At the PBE0 level, orthorhombic CaNb₂O₄ (#57) (remark: without LO-TO splitting) shows a highest zone-center phonon frequency of 729 cm-1.

At the r2SCANh level, orthorhombic BaO₃Ti (#38) (remark: without LO-TO splitting) shows a highest zone-center phonon frequency of 557 cm-1. When BaO3Ti (Amm2) is measured, the highest zone-centre phonon is 532 cm⁻¹ (Raman scattering).